Computed values

Crystal & Space group & Case & Method & Remark & Highest Γ-point phonon frequency [cm^-1] & lab value \\
\hline
CsCaSbBr6 & P312 & - & PET-OMAD-S (machine-learned potential) & without LO-TO splitting & 213 & - \\
xenotime-type GdAsO$_4$ & - & +2.25% shear strain between [110] and [001] & PBEsol & without LO-TO splitting & 848 & unstrained GdAsO4 (I41/amd): highest zone-centre phonon = 887 cm⁻¹ (polarised Raman) \\